According to GFN1-xTB (tight binding), ordered WS₁.₅Se₀.₅ in P3̄m1 (P3̄m1 chemical order, 20% hetero-pairs) has an energy relative to the P3m1 order of 1.401 meV/atom.
According to RPBE, HfZr3N4 in P4/mmm (-2.4% biaxial strain in the (001) plane) has a density of states at the Fermi level of 0.298 states/eV per atom.
At the GGA-PBEsol level, PtHg3Se3Te in P4/mmm shows a formation energy of -0.03 eV per atom.
According to r²SCAN, Li₆O₇V₂ in C2/m has a net magnetic moment of 0.00 μB per atom.
According to GGA-PBE, gamma′-CFe₄ (ferromagnetic (111) planes stacked antiferromagnetically) has a density of 7.221 g/cm³ and a mean distance to the nearest neighbour of 2.042 Å.
At the HSE03 level, a two-dimensional crystal of PtSe₂ shows an electron affinity of 4.27 eV.
According to PET-MAD-S 1.6 (machine-learned potential), Mo₂Si₆W in C222 (+1% strain applied along the [100] axis) has a volume of 13.3 Å³ per atom.
At the GGA-PBEsol level, CuLi in R3̄m shows a density of states within about 0.2 eV of the Fermi level of 0.339 states/eV per atom and a mean Fermi velocity of 8.883 10⁵ m/s.
At the PBE+D3(BJ) level, Nb₂NiS₅ in Cmcm shows a longest distance from Nb to its first shell of neighbours of 2.746 Å.
According to GGA-PBEsol, NaO₄V₂ in Fd3̄m has a volume of 11.0 Å³ per atom. In the lab, NaO4V2 (C2/c) shows a volume of 11.58 Å³/atom (293 K, diffraction).
At the PBE+D3(BJ) level, Ga3PAs2 in P3m1 shows an elastic Debye temperature of 355.1 K.
At the GGA-PBEsol level, AlPb₆SnZr₁₀ in P3̄1m (+0.75% strain applied along the [112̄0] axis) shows a calculated band gap of 0.00 eV.
At the HSE level, BiNbO₄ in Cmmm shows a calculated band gap of 2.25 eV. Measurements on BiNbO4 (phase not stated) find a band gap of 2.6 eV.
According to CHGNet 0.3.0 (machine-learned potential), NaAg3Li4S4 in P-43m (+1% biaxial strain in the (001) plane) has an energy relative to the unstrained cell of 0.435 meV/atom and a mean in-plane stress, positive in tension of 0.366 GPa.
At the GGA-PBEsol level, Ta2SiGe in Pmm2 shows a lowest optical phonon at the zone centre (negative if imaginary) of 124.4 cm⁻¹.
At the GGA-PBEsol level, Ge₂LaMn₂ in I4/mmm (ferromagnetic (110) planes stacked antiferromagnetically) shows a volume of 17.6 Å³ per atom.